Relaxed structures from a DFT study of Se on O's site in GeO2 (P42/mnm)

They can include metastable forms and reference structures, such as a clean host or a free molecule. Learned potentials proposed many of the starting structures, and made any amorphous part.

A periodic cell (Ge32O63Se), relaxed in r2SCAN with forces of up to 0.48 eV/Å left:
96
Lattice="0 8.8233 -5.7402 8.8233 0 -5.7402 -8.8233 0 -5.7402" pbc="T T T"
O 0.721 7.823 -15.736
O 3.04 7.515 -14.368
O -1.385 7.47 -14.341
Ge 0.002 8.812 -14.337
O 0.852 3.589 -12.927
O -0.862 5.284 -12.914
Ge -2.205 6.626 -12.902
Ge 2.212 6.627 -12.921
O 5.252 7.945 -12.92
O -3.545 7.95 -12.914
O 0.848 7.95 -12.906
O -1.318 3.05 -11.482
O 3.081 3.176 -11.481
Ge -4.422 4.43 -11.481
Ge -0.001 4.441 -11.48
Ge 4.426 4.433 -11.481
O -3.055 5.753 -11.481
O 1.364 5.759 -11.482
O -5.719 7.442 -11.481
O 7.345 7.4 -11.481
O -1.344 7.484 -11.481
O 3.062 7.487 -11.481
Ge 8.506 8.71 -11.481
Ge -0.009 8.821 -11.481
O -3.55 3.562 -10.062
O -5.265 5.288 -10.05
Ge -2.206 6.626 -10.06
O 0.849 7.95 -10.056
O -0.94 0.823 -10.001
Ge -2.214 2.227 -10.044
O 0.852 3.587 -10.036
O 5.271 3.558 -10.031
O -0.862 5.284 -10.049
O 3.576 5.303 -10.027
Ge -6.635 6.615 -10.045
Ge 2.212 6.627 -10.041
Ge 6.569 6.573 -10.011
O 5.252 7.945 -10.043
O -3.545 7.951 -10.048
Ge 2.265 2.356 -9.949
O -5.747 3.12 -8.683
Ge -4.387 0.009 -8.614
O -3.043 1.361 -8.625
O 1.362 1.35 -8.567
O 5.78 1.361 -8.598
O -1.34 3.081 -8.615
O 7.483 3.081 -8.607
Ge -4.397 4.433 -8.627
Ge -0.006 4.43 -8.605
Ge 4.426 4.433 -8.596
Ge 8.816 4.431 -8.619
O -7.451 5.731 -8.6
O -3.067 5.742 -8.638
O 1.372 5.731 -8.622
O 5.757 5.742 -8.584
O -1.385 7.47 -8.621
O 3.04 7.515 -8.595
Ge 0.002 8.812 -8.626
O 3.076 3.121 -8.539
Ge -6.559 2.357 -7.272
O -0.853 0.862 -7.176
O 3.57 0.873 -7.169
O -5.103 0.958 -7.222
Ge -2.2 2.213 -7.183
Ge 2.194 2.194 -7.15
Ge 6.609 2.227 -7.179
O -3.553 3.558 -7.191
O 0.849 3.555 -7.172
O 5.273 3.562 -7.161
O -5.248 5.303 -7.196
O -0.869 5.279 -7.177
O 3.559 5.289 -7.172
Ge -2.254 6.573 -7.212
Ge 2.189 6.616 -7.178
O 0.721 7.823 -7.227
Ge -4.368 0.025 -5.741
Ge 4.407 0.005 -5.741
Se -7.247 0.933 -5.741
O -3.01 1.345 -5.741
O 1.342 1.334 -5.741
O 5.774 1.338 -5.741
O -1.35 3.082 -5.742
O 3.055 3.071 -5.741
Ge -0.004 4.412 -5.741
O -3.08 5.731 -5.741
O 1.353 5.742 -5.741
O -0.853 0.862 -4.306
O 3.569 0.872 -4.314
O -5.103 0.958 -4.26
Ge -2.2 2.213 -4.3
Ge 2.194 2.194 -4.332
O 0.849 3.555 -4.31
O -0.87 5.279 -4.306
Ge -4.386 0.009 -2.869
O 1.362 1.351 -2.915
O -0.941 0.822 -1.482

A periodic cell (Ge32O63Se, charge +2), relaxed in r2SCAN with forces of up to 0.39 eV/Å left:
96
Lattice="0 8.8233 -5.7402 8.8233 0 -5.7402 -8.8233 0 -5.7402" pbc="T T T"
O 0.92 7.814 -15.561
Ge 0 4.45 -14.358
O -1.387 7.522 -14.371
O 0.856 3.62 -12.929
O -0.861 5.322 -12.929
Ge 2.211 6.632 -12.898
Ge -2.206 6.657 -12.909
O -3.576 7.983 -12.911
O 0.852 7.97 -12.909
O 5.282 7.99 -12.902
Se 0.749 1.162 -11.476
O 3.008 3.022 -11.481
O -1.296 3.084 -11.48
Ge -4.34 4.382 -11.48
Ge 4.39 4.397 -11.481
Ge -0.002 4.493 -11.481
O 5.733 5.744 -11.48
O -3.059 5.779 -11.481
O 1.352 5.784 -11.48
O -5.796 7.493 -11.48
O -1.357 7.507 -11.48
O 3.078 7.488 -11.481
O 7.399 7.462 -11.48
O -0.809 0.917 -10.065
O -5.241 5.237 -10.074
O 3.553 5.252 -10.052
Ge 2.211 6.632 -10.064
Ge -2.206 6.657 -10.052
O -3.576 7.983 -10.05
O 0.852 7.97 -10.051
O 5.281 7.99 -10.059
Ge -2.19 2.229 -10.042
O 5.254 3.539 -10.05
O -3.516 3.565 -10.036
O 0.856 3.619 -10.031
O -0.861 5.321 -10.032
Ge -6.465 6.566 -9.956
Ge 6.532 6.6 -10.018
Ge 2.214 2.288 -9.935
O -5.739 3.091 -8.665
O 3.143 7.457 -8.658
Ge -4.401 0.027 -8.622
Ge -0.022 0.037 -8.575
Ge 4.423 0.027 -8.599
O -3.046 1.35 -8.617
O -1.344 3.095 -8.59
O 3.084 3.09 -8.557
Ge -4.391 4.407 -8.601
Ge 4.432 4.407 -8.62
Ge 0 4.45 -8.603
O -7.398 5.708 -8.588
O 1.424 5.709 -8.633
O -3.087 5.767 -8.633
O 5.736 5.768 -8.588
O -5.68 7.457 -8.563
O -1.387 7.521 -8.591
O 1.33 1.381 -8.534
O 0.921 7.814 -7.399
Ge -6.609 2.29 -7.287
Ge 2.359 6.566 -7.264
O -5.321 0.86 -7.178
O -0.877 0.874 -7.156
O 3.559 0.876 -7.172
Ge -2.214 2.211 -7.177
Ge 6.634 2.228 -7.178
O -3.569 3.539 -7.171
O 5.307 3.564 -7.185
O -5.27 5.252 -7.168
O -0.862 5.322 -7.168
Ge -2.291 6.6 -7.203
Ge 2.208 2.22 -7.139
O 0.877 3.619 -7.146
O 3.582 5.237 -7.148
Ge -4.412 0.036 -5.74
Ge 0.007 0.003 -5.74
Ge 4.419 0.032 -5.74
O -3.086 1.367 -5.74
O 1.334 1.369 -5.74
O 5.771 1.386 -5.74
O -1.375 3.074 -5.741
O 3.093 3.075 -5.74
Ge -0.066 4.374 -5.74
O 1.223 5.96 -5.74
Ge 0.302 7.684 -5.74
O -5.319 0.86 -4.302
O -0.878 0.873 -4.325
O 3.558 0.876 -4.309
Ge -2.214 2.211 -4.304
Ge 2.207 2.22 -4.341
O 0.876 3.619 -4.334
O -0.862 5.322 -4.313
Ge -0.023 0.038 -2.905
O -3.046 1.35 -2.864
O 1.329 1.381 -2.946
O -1.344 3.095 -2.89
O -0.811 0.915 -1.417

A periodic cell (Ge32O63Se, charge +2, atomic moments summing to 1.6 μB), relaxed in r2SCAN with forces of up to 0.29 eV/Å left:
96
Lattice="0 8.8233 -5.7402 8.8233 0 -5.7402 -8.8233 0 -5.7402" pbc="T T T"
O 0.934 7.838 -15.559
Ge 0.003 4.435 -14.358
O -1.371 7.496 -14.352
O 0.869 3.587 -12.92
O -0.848 5.304 -12.927
Ge -2.2 6.643 -12.907
Ge 2.215 6.626 -12.896
O -3.569 7.978 -12.91
O 0.862 7.973 -12.903
O 5.291 7.988 -12.906
Se 0.558 1.273 -11.48
O -1.357 3.111 -11.48
Ge -4.352 4.385 -11.48
Ge 4.414 4.418 -11.48
Ge -0.005 4.473 -11.48
O -3.056 5.769 -11.48
O 1.355 5.771 -11.48
O 5.745 5.756 -11.48
O 7.418 7.449 -11.48
O -5.793 7.498 -11.481
O -1.35 7.495 -11.48
O 3.084 7.482 -11.48
O 5.259 3.548 -10.052
O -5.245 5.244 -10.071
O 3.557 5.256 -10.052
Ge -2.201 6.643 -10.054
Ge 2.215 6.626 -10.065
O -3.57 7.978 -10.05
O 0.862 7.973 -10.057
O 5.291 7.988 -10.055
Ge -2.213 2.232 -10.03
Ge 2.271 2.285 -9.954
O -3.533 3.565 -10.033
O 0.87 3.587 -10.04
O -0.848 5.304 -10.035
Ge -6.478 6.569 -9.963
Ge 6.553 6.602 -10.014
O -0.888 0.889 -9.949
O -5.732 3.093 -8.661
O 3.141 7.454 -8.656
Ge -4.397 0.018 -8.62
Ge -0.021 0.029 -8.555
Ge 4.427 0.018 -8.601
O -3.078 1.368 -8.6
O 1.347 1.381 -8.568
O 5.745 1.368 -8.621
O -1.354 3.105 -8.588
O 3.091 3.094 -8.56
O 7.47 3.105 -8.633
Ge -4.386 4.417 -8.6
Ge 0.003 4.435 -8.602
Ge 4.437 4.417 -8.621
O -7.405 5.707 -8.585
O 1.418 5.707 -8.636
O -3.082 5.766 -8.633
O 5.742 5.766 -8.587
O -5.682 7.454 -8.565
O -1.371 7.496 -8.609
O 0.932 7.836 -7.402
Ge -6.551 2.284 -7.266
Ge 2.345 6.569 -7.258
O -5.316 0.854 -7.174
O 3.56 0.87 -7.174
Ge -2.211 2.214 -7.175
Ge 6.611 2.232 -7.191
O -3.564 3.548 -7.168
O 5.29 3.565 -7.187
O -5.267 5.256 -7.168
O -0.859 5.312 -7.173
Ge -2.271 6.602 -7.206
O -0.869 0.876 -7.145
Ge 2.209 2.215 -7.143
O 0.881 3.612 -7.146
O 3.578 5.243 -7.149
Ge -4.403 0.024 -5.74
Ge 0.006 0.003 -5.74
Ge 4.425 0.025 -5.74
O -3.084 1.368 -5.74
O 1.341 1.364 -5.74
O 5.773 1.375 -5.74
O -5.784 3.035 -5.74
O -1.371 3.077 -5.74
O 3.091 3.072 -5.74
Ge -0.061 4.387 -5.74
O 1.218 5.979 -5.74
Ge 0.309 7.777 -5.74
O -5.316 0.854 -4.307
O -0.868 0.877 -4.336
O 3.56 0.87 -4.307
Ge -2.211 2.214 -4.306
Ge 2.209 2.215 -4.338
O 0.881 3.612 -4.334
O -0.859 5.312 -4.307
Ge -0.022 0.029 -2.925
O 1.348 1.381 -2.912
O -0.888 0.889 -1.533

A periodic cell (Ge32O63Se, charge +4), relaxed in r2SCAN with forces of up to 0.42 eV/Å left:
96
Lattice="0 8.8233 -5.7402 8.8233 0 -5.7402 -8.8233 0 -5.7402" pbc="T T T"
O 0.973 7.878 -15.591
Ge 0.005 4.432 -14.358
O -1.352 7.513 -14.37
Ge 0.021 8.811 -14.283
O 0.868 3.52 -12.906
O -0.841 5.286 -12.92
Ge 2.225 6.617 -12.891
Ge -2.192 6.656 -12.905
O -3.57 7.996 -12.918
O 0.886 7.971 -12.893
O 5.295 8 -12.902
Se 0.15 1.098 -11.48
O -1.301 3.046 -11.48
Ge -4.378 4.423 -11.48
Ge 0.024 4.473 -11.48
O 5.745 5.749 -11.48
O -3.052 5.793 -11.481
O 1.367 5.755 -11.48
O -5.783 7.489 -11.48
O -1.337 7.505 -11.48
O 3.095 7.467 -11.48
O 7.39 7.464 -11.48
O 0.869 3.52 -10.055
O 3.55 5.232 -10.057
O -5.24 5.259 -10.064
Ge 2.225 6.617 -10.07
Ge -2.193 6.656 -10.056
O 0.885 7.97 -10.068
O 5.295 8.001 -10.058
O -0.867 0.942 -10.035
Ge -2.287 2.289 -10.021
O 5.246 3.534 -10.048
O -3.53 3.615 -10.048
O -0.842 5.286 -10.041
Ge 6.541 6.604 -10.018
O -3.57 7.996 -10.043
Ge 2.339 2.351 -9.899
Ge -6.451 6.579 -9.95
O -5.704 3.116 -8.71
O 3.152 7.45 -8.67
Ge 0.021 8.81 -8.677
Ge 4.419 0.018 -8.594
O -3.069 1.361 -8.611
O 1.344 1.385 -8.623
O 5.755 1.361 -8.609
O -1.362 3.1 -8.595
O 7.462 3.1 -8.626
Ge -4.371 4.447 -8.599
Ge 0.005 4.431 -8.603
Ge 4.453 4.447 -8.621
O -7.409 5.712 -8.585
O 1.415 5.712 -8.636
O -3.067 5.78 -8.634
O 5.756 5.78 -8.587
O -5.671 7.45 -8.552
O -1.353 7.513 -8.591
O 3.121 3.115 -8.511
O 0.972 7.875 -7.37
Ge -6.484 2.351 -7.322
Ge 2.373 6.579 -7.272
O -5.353 0.862 -7.162
O -0.851 0.876 -7.176
O 3.546 0.872 -7.174
Ge -2.21 2.204 -7.175
Ge 6.536 2.289 -7.199
O -3.577 3.534 -7.172
O 0.871 3.595 -7.155
O 5.294 3.616 -7.173
O -5.273 5.233 -7.164
O -0.847 5.324 -7.165
O 3.584 5.259 -7.157
Ge -2.283 6.604 -7.203
Ge 2.205 2.216 -7.136
Ge -4.406 0.025 -5.741
Ge 0.009 0.007 -5.74
Ge 4.411 0.02 -5.74
O -3.079 1.358 -5.74
O 1.332 1.366 -5.74
O 5.758 1.399 -5.74
O -5.826 2.998 -5.74
O -1.376 3.063 -5.74
O 3.086 3.083 -5.74
Ge -4.388 4.423 -5.74
Ge -0.069 4.356 -5.74
O 1.236 5.946 -5.74
Ge 0.303 7.597 -5.74
O -5.353 0.862 -4.319
O -0.85 0.876 -4.304
O 3.546 0.873 -4.306
Ge -2.21 2.204 -4.306
Ge 2.205 2.216 -4.345
O 0.87 3.595 -4.325
O -0.847 5.324 -4.316
Ge 4.419 0.018 -2.887
O 1.345 1.385 -2.857
O -0.867 0.944 -1.446

A periodic cell (Ge32O63Se, charge +1, atomic moments summing to 0.8 μB), relaxed in r2SCAN with forces of up to 0.52 eV/Å left:
96
Lattice="0 8.8233 -5.7402 8.8233 0 -5.7402 -8.8233 0 -5.7402" pbc="T T T"
O 0.733 7.84 -15.748
O 3.032 7.512 -14.368
O -1.386 7.473 -14.345
Ge 0 8.816 -14.335
O 0.874 3.572 -12.925
O -0.849 5.279 -12.915
Ge -2.193 6.629 -12.9
Ge 2.211 6.623 -12.922
O -3.56 7.949 -12.911
O 5.245 7.935 -12.922
O 0.847 7.951 -12.912
O -1.313 3.048 -11.481
O 3.093 3.159 -11.481
Ge -4.408 4.428 -11.481
Ge 0.005 4.44 -11.481
O -3.041 5.758 -11.482
O 1.366 5.755 -11.481
O 7.315 7.362 -11.481
O -1.346 7.494 -11.481
O 3.056 7.483 -11.482
O -5.829 7.572 -11.482
Ge 8.51 8.601 -11.481
Ge -0.005 8.82 -11.481
Ge 4.403 8.82 -11.481
O -3.543 3.564 -10.064
O -5.247 5.318 -10.067
Ge -2.194 6.629 -10.063
O -3.561 7.949 -10.052
O 0.847 7.951 -10.051
O -0.909 0.813 -10.036
Ge -2.215 2.217 -10.048
O 0.874 3.574 -10.037
O 5.266 3.552 -10.025
O -0.849 5.279 -10.048
O 3.573 5.293 -10.024
Ge -6.634 6.612 -10.042
Ge 2.211 6.624 -10.041
Ge 6.553 6.556 -10.001
O 5.245 7.935 -10.04
Ge 2.324 2.39 -9.906
O -5.725 3.138 -8.721
O -3.061 5.74 -8.651
Ge -4.4 0.002 -8.616
O -3.046 1.347 -8.621
O 1.379 1.363 -8.574
O -1.336 3.068 -8.624
O 7.487 3.068 -8.599
Ge -4.384 4.448 -8.635
Ge -0.005 4.423 -8.602
Ge 4.44 4.449 -8.587
O -7.453 5.729 -8.605
O 1.37 5.729 -8.617
O 5.762 5.74 -8.572
O -1.387 7.473 -8.618
O 3.032 7.512 -8.595
Ge 0 8.815 -8.628
O 3.099 3.139 -8.501
Ge -6.498 2.387 -7.316
O -5.163 0.938 -7.203
O -0.85 0.866 -7.178
O 3.569 0.871 -7.169
Ge -2.197 2.216 -7.186
Ge 6.608 2.217 -7.174
O -3.557 3.551 -7.197
O 0.848 3.552 -7.17
O 5.281 3.564 -7.158
O -5.251 5.293 -7.199
O -0.872 5.275 -7.178
O 3.576 5.318 -7.156
Ge -2.271 6.556 -7.222
Ge 2.189 6.612 -7.18
O 0.732 7.839 -7.214
Ge 2.193 2.192 -7.135
Ge -4.347 0.025 -5.741
Se -7.353 1.047 -5.741
O -3.022 1.349 -5.741
O 1.342 1.328 -5.741
O 5.774 1.331 -5.741
O -1.355 3.08 -5.741
O 3.057 3.078 -5.741
Ge -4.394 4.432 -5.741
Ge -0.007 4.408 -5.741
O -3.087 5.718 -5.741
O 1.354 5.747 -5.741
O -5.165 0.938 -4.28
O -0.85 0.866 -4.304
O 3.569 0.871 -4.314
Ge -2.197 2.216 -4.297
Ge 2.193 2.192 -4.347
O 0.848 3.552 -4.312
O -0.872 5.274 -4.304
Ge -4.401 0.002 -2.867
O -3.047 1.347 -2.862
O 1.379 1.362 -2.907
Ge -0.005 4.422 -2.879
O -0.909 0.812 -1.447

A periodic cell (Ge32O63Se, charge +3, atomic moments summing to 0.8 μB), relaxed in r2SCAN with forces of up to 0.23 eV/Å left:
96
Lattice="0 8.8233 -5.7402 8.8233 0 -5.7402 -8.8233 0 -5.7402" pbc="T T T"
O 0.955 7.869 -15.582
Ge 0.002 4.44 -14.359
O -1.363 7.493 -14.354
O 0.848 3.555 -12.922
O -0.851 5.3 -12.923
Ge -2.2 6.649 -12.901
Ge 2.212 6.629 -12.899
O -3.575 7.977 -12.912
O 0.867 7.986 -12.918
O 5.283 7.986 -12.904
Se 0.37 1.188 -11.585
O 3.003 3.014 -11.482
O -1.343 3.096 -11.47
Ge -4.366 4.401 -11.468
Ge 0.002 4.474 -11.483
O 5.744 5.75 -11.474
O -3.054 5.777 -11.472
O 1.36 5.759 -11.489
O -5.8 7.498 -11.483
O -1.352 7.504 -11.477
O 3.082 7.478 -11.484
O 7.401 7.458 -11.491
O 0.87 3.551 -10.052
O -5.249 5.245 -10.059
O 3.551 5.242 -10.057
Ge -2.201 6.65 -10.051
Ge 2.218 6.614 -10.074
O 0.863 7.951 -10.08
O 5.29 7.993 -10.057
O -0.942 0.867 -9.962
Ge -2.237 2.236 -10.017
O 5.238 3.529 -10.045
O -3.542 3.568 -10.032
O -0.838 5.303 -10.033
Ge -6.466 6.576 -9.956
Ge 6.549 6.611 -10.015
O -3.582 7.99 -10.047
Ge 2.331 2.369 -9.909
O -5.745 3.088 -8.655
O 3.138 7.453 -8.669
Ge 0.013 8.813 -8.691
Ge -4.401 0.017 -8.623
Ge -0.026 0.029 -8.572
Ge 4.419 0.02 -8.597
O 5.775 1.349 -8.595
O -3.093 1.371 -8.591
O 1.348 1.403 -8.625
O -1.361 3.103 -8.587
O 7.455 3.11 -8.627
Ge -4.394 4.411 -8.592
Ge -0.001 4.428 -8.602
Ge 4.453 4.447 -8.618
O -7.41 5.714 -8.587
O 1.427 5.688 -8.642
O -3.078 5.765 -8.635
O 5.749 5.773 -8.589
O -5.681 7.458 -8.561
O -1.379 7.526 -8.593
O 3.112 3.124 -8.51
O 0.927 7.81 -7.41
Ge -6.569 2.263 -7.273
Ge 2.36 6.567 -7.271
O -5.33 0.847 -7.173
O -0.861 0.885 -7.157
O 3.55 0.875 -7.179
Ge -2.217 2.208 -7.171
Ge 6.566 2.289 -7.181
O -3.575 3.539 -7.162
O 5.286 3.599 -7.175
O -5.27 5.25 -7.164
O -0.855 5.317 -7.171
Ge -2.286 6.594 -7.204
Ge 2.198 2.211 -7.136
O 0.869 3.597 -7.149
O 3.592 5.261 -7.145
Ge 0.004 0.004 -5.752
O 5.771 1.383 -5.751
Ge -4.411 0.026 -5.744
Ge 4.417 0.023 -5.742
O -3.083 1.358 -5.733
O 1.337 1.36 -5.742
O -1.383 3.071 -5.734
O 3.083 3.08 -5.74
Ge -4.401 4.42 -5.741
Ge -0.072 4.367 -5.739
O 1.226 5.96 -5.74
Ge 0.309 7.663 -5.742
O -5.348 0.875 -4.317
O -0.858 0.873 -4.318
O 3.56 0.874 -4.311
Ge -2.213 2.205 -4.299
Ge 2.211 2.217 -4.341
O 0.869 3.6 -4.329
O -0.855 5.321 -4.313
O 1.35 1.353 -2.922
O -0.781 0.988 -1.463

A periodic cell (Ge32O63Se, charge +3, atomic moments summing to 0.8 μB), relaxed in r2SCAN with forces of up to 0.43 eV/Å left:
96
Lattice="0 8.8233 -5.7402 8.8233 0 -5.7402 -8.8233 0 -5.7402" pbc="T T T"
O 0.932 7.812 -15.551
Ge 0 4.436 -14.362
O -1.377 7.529 -14.373
Ge 0.016 8.817 -14.278
O 0.866 3.56 -12.915
O -0.838 5.312 -12.93
Ge 2.219 6.616 -12.889
Ge -2.199 6.654 -12.911
O -3.579 7.991 -12.916
O 0.864 7.955 -12.884
O 5.291 7.994 -12.902
O 3.001 3.015 -11.479
O -1.336 3.104 -11.492
Ge -4.359 4.401 -11.492
Ge -0.001 4.48 -11.478
O -3.052 5.777 -11.489
O 1.36 5.763 -11.474
O 5.74 5.754 -11.486
O -5.798 7.507 -11.478
O -1.35 7.508 -11.484
O 3.083 7.479 -11.477
O 7.399 7.46 -11.472
Se 0.43 1.178 -11.394
O -0.766 0.988 -10.058
O 5.25 3.535 -10.061
O 3.553 5.249 -10.056
O -5.226 5.257 -10.075
Ge 2.213 6.63 -10.062
Ge -2.197 6.653 -10.059
O 5.286 7.992 -10.057
Ge -2.242 2.288 -10.043
Ge 2.247 2.262 -9.956
O -3.535 3.592 -10.043
O 0.847 3.562 -10.039
O -0.849 5.308 -10.035
Ge 6.536 6.597 -10.019
O -3.572 7.978 -10.048
O 0.865 7.986 -10.04
Ge -6.452 6.57 -9.949
O -5.715 3.12 -8.701
O 3.146 7.464 -8.663
Ge -4.401 0.026 -8.621
Ge 4.428 0.021 -8.6
O -3.041 1.349 -8.629
O 1.351 1.354 -8.558
O 5.745 1.365 -8.622
O -1.361 3.108 -8.595
O 3.076 3.087 -8.569
O 7.464 3.107 -8.634
Ge -4.368 4.44 -8.601
Ge 0.005 4.443 -8.601
Ge 4.432 4.408 -8.631
O -7.39 5.692 -8.582
O 1.423 5.711 -8.633
O -3.074 5.774 -8.633
O 5.746 5.767 -8.586
O -5.682 7.459 -8.55
O -1.367 7.502 -8.6
O 0.953 7.855 -7.385
Ge -6.509 2.365 -7.3
Ge 2.369 6.578 -7.269
O -5.346 0.875 -7.163
O -0.856 0.872 -7.166
O 3.565 0.876 -7.169
Ge -2.211 2.201 -7.186
Ge 6.598 2.241 -7.2
O -3.578 3.529 -7.173
O 0.873 3.601 -7.151
O 5.283 3.566 -7.191
O -5.272 5.241 -7.166
O 3.583 5.243 -7.161
O -0.854 5.321 -7.166
Ge -2.276 6.61 -7.204
Ge 2.214 2.216 -7.14
Ge -4.41 0.03 -5.737
Ge 0.005 0.005 -5.727
Ge 4.421 0.028 -5.738
O -3.078 1.357 -5.747
O 1.34 1.361 -5.738
O 5.779 1.386 -5.732
O -1.38 3.063 -5.747
O 3.085 3.083 -5.74
Ge -4.398 4.423 -5.74
Ge -0.075 4.358 -5.742
O 1.235 5.96 -5.741
Ge 0.313 7.638 -5.739
O -5.322 0.85 -4.305
O -0.858 0.884 -4.318
O 3.557 0.879 -4.303
Ge -2.215 2.205 -4.306
Ge 2.202 2.211 -4.344
O 0.873 3.599 -4.331
O -0.854 5.319 -4.314
Ge -0.025 0.03 -2.9
O 1.353 1.398 -2.857
O -0.912 0.882 -1.479

A periodic cell (Ge32O63Se, charge +2), relaxed in r2SCAN with forces of up to 0.34 eV/Å left:
96
Lattice="0 8.8233 -5.7402 8.8233 0 -5.7402 -8.8233 0 -5.7402" pbc="T T T"
O 1.009 8.119 -15.82
O -1.276 7.425 -14.378
O 0.876 3.466 -12.903
O -0.831 5.233 -12.915
Ge -2.163 6.615 -12.917
Ge 2.208 6.607 -12.932
O -3.496 7.968 -12.937
O 0.873 7.955 -12.904
O 5.314 7.957 -12.917
O -1.32 3.013 -11.476
Ge 0.034 4.406 -11.476
Ge -4.438 4.472 -11.498
O 1.366 5.732 -11.499
O -3.048 5.76 -11.497
O 3.075 7.439 -11.495
O -5.724 7.491 -11.51
O -1.319 7.461 -11.489
Ge 4.377 8.749 -11.488
Ge -4.344 8.81 -11.485
Ge 0.003 8.822 -11.469
O 5.257 3.549 -10.053
O -3.576 3.582 -10.082
O -0.856 5.247 -10.056
O 3.548 5.249 -10.064
Ge -6.55 6.61 -10.067
Ge -2.182 6.611 -10.065
Ge 2.212 6.599 -10.056
O 0.88 7.936 -10.083
O 5.321 7.953 -10.058
Ge -2.261 2.348 -9.957
O 0.847 3.527 -10.03
O -5.246 5.289 -10.045
Ge 6.601 6.53 -10.025
O -3.521 7.957 -10.043
Ge 2.235 2.246 -9.931
O -1.052 0.887 -9.8
O -5.716 3.086 -8.675
O 7.462 3.133 -8.656
O -3.131 1.426 -8.585
O 5.714 1.41 -8.636
O -1.365 3.129 -8.56
O 3.086 3.075 -8.559
Ge -8.792 4.41 -8.62
Ge -4.4 4.434 -8.606
Ge 0.017 4.43 -8.599
Ge 4.404 4.429 -8.626
O -3.061 5.73 -8.637
O 1.38 5.716 -8.643
O 5.772 5.737 -8.591
O -7.483 5.794 -8.643
O -1.349 7.444 -8.62
O -5.723 7.466 -8.603
O 3.104 7.465 -8.647
Ge 0.055 8.751 -8.634
Ge 4.446 8.807 -8.628
Ge 0.014 0.009 -8.544
O 1.352 1.355 -8.501
Ge -6.473 2.231 -7.282
Ge 6.574 2.342 -7.262
O 0.832 7.861 -7.266
O -5.204 0.857 -7.194
O 3.611 0.872 -7.15
Ge -2.204 2.209 -7.152
O -3.574 3.547 -7.169
O 0.873 3.565 -7.164
O 5.243 3.571 -7.158
O -5.29 5.243 -7.18
O -0.837 5.282 -7.164
O 3.553 5.294 -7.194
Ge -2.218 6.541 -7.215
Ge 2.187 6.633 -7.212
O -0.873 0.848 -7.147
Ge 2.217 2.212 -7.124
O -3.072 5.734 -5.751
Ge 7.719 0.3 -5.746
O 5.971 1.214 -5.747
O -3.05 1.347 -5.733
O 1.364 1.332 -5.728
O -5.798 3.006 -5.738
O -1.337 3.072 -5.738
O 3.077 3.084 -5.731
Ge -4.414 4.396 -5.744
Ge 0.029 4.417 -5.738
O 1.379 5.771 -5.732
O -1.366 7.403 -5.737
Se -7.609 0.67 -5.592
O -5.24 0.848 -4.299
O -0.834 0.846 -4.293
O 3.616 0.868 -4.34
Ge -2.185 2.2 -4.322
Ge 2.216 2.191 -4.332
O 0.878 3.548 -4.301
O -0.838 5.269 -4.318
Ge -4.382 0.001 -2.871
O 1.406 1.321 -2.89
O -0.972 0.928 -1.654

A periodic cell (Ge32O63Se, charge +2, atomic moments summing to 1.6 μB), relaxed in r2SCAN with forces of up to 0.30 eV/Å left:
96
Lattice="0 8.8233 -5.7402 8.8233 0 -5.7402 -8.8233 0 -5.7402" pbc="T T T"
O 0.891 7.929 -15.69
O -1.326 7.445 -14.355
Ge -4.388 8.82 -14.361
Ge 0.03 8.795 -14.298
O 0.856 3.501 -12.916
O -0.846 5.247 -12.913
Ge -2.18 6.616 -12.909
Ge 2.214 6.606 -12.917
O 0.877 7.949 -12.887
O -3.518 7.969 -12.929
O 5.313 7.958 -12.916
O -1.324 3.022 -11.483
Ge 0.024 4.413 -11.483
Ge -4.437 4.464 -11.483
O 1.367 5.732 -11.483
O -3.054 5.761 -11.483
O 3.078 7.445 -11.483
O -5.711 7.458 -11.483
O -1.327 7.467 -11.483
Ge -4.349 8.812 -11.483
Ge 4.388 8.755 -11.483
O -3.579 3.572 -10.073
O 5.256 3.55 -10.055
O -0.846 5.247 -10.053
O 3.548 5.253 -10.055
Ge -2.18 6.616 -10.057
O 0.877 7.949 -10.078
Ge -2.254 2.338 -9.966
Ge 2.285 2.266 -9.956
O 0.855 3.501 -10.05
O -5.259 5.282 -10.036
Ge 6.602 6.546 -10.017
Ge -6.59 6.604 -10.032
Ge 2.213 6.605 -10.048
O -3.518 7.969 -10.037
O 5.313 7.957 -10.049
O -0.987 0.925 -9.821
O -5.728 3.084 -8.664
O 7.455 3.134 -8.658
Ge 0.03 8.795 -8.668
O 1.381 1.342 -8.57
O -3.116 1.412 -8.587
O 5.708 1.412 -8.638
O -1.368 3.133 -8.567
O 3.095 3.084 -8.562
Ge -8.805 4.42 -8.623
Ge -4.405 4.43 -8.602
Ge 0.019 4.42 -8.603
Ge 4.418 4.43 -8.623
O -7.456 5.739 -8.602
O -3.057 5.736 -8.636
O 1.368 5.739 -8.623
O 5.766 5.736 -8.589
O -1.326 7.446 -8.611
O -5.717 7.462 -8.59
O 3.106 7.463 -8.635
Ge -4.388 8.82 -8.605
Ge -6.538 2.265 -7.269
Ge 6.569 2.338 -7.26
O 0.89 7.93 -7.274
O -5.236 0.862 -7.183
O -0.851 0.855 -7.166
Ge -2.197 2.209 -7.159
O -3.566 3.551 -7.171
O 0.871 3.554 -7.176
O 5.245 3.572 -7.152
O -5.276 5.252 -7.171
O -0.835 5.284 -7.168
O 3.565 5.283 -7.189
Ge -2.221 6.546 -7.209
Ge 2.232 6.604 -7.194
O 3.612 0.874 -7.149
Ge 2.216 2.203 -7.145
Ge 0.004 0 -5.742
Ge 7.779 0.301 -5.743
Se -7.549 0.552 -5.743
O 5.979 1.211 -5.743
O -3.052 1.349 -5.743
O 1.364 1.335 -5.742
O -5.787 3.032 -5.742
O -1.339 3.076 -5.743
O 3.073 3.084 -5.743
Ge -4.405 4.408 -5.743
Ge 0.026 4.418 -5.743
O -3.067 5.739 -5.743
O 1.376 5.768 -5.743
O -1.374 7.411 -5.743
O -5.236 0.863 -4.303
O -0.851 0.856 -4.32
O 3.612 0.874 -4.337
Ge -2.197 2.209 -4.327
Ge 2.216 2.203 -4.34
O 0.871 3.554 -4.309
O -0.836 5.284 -4.317
O 1.381 1.341 -2.915
O -0.986 0.925 -1.664
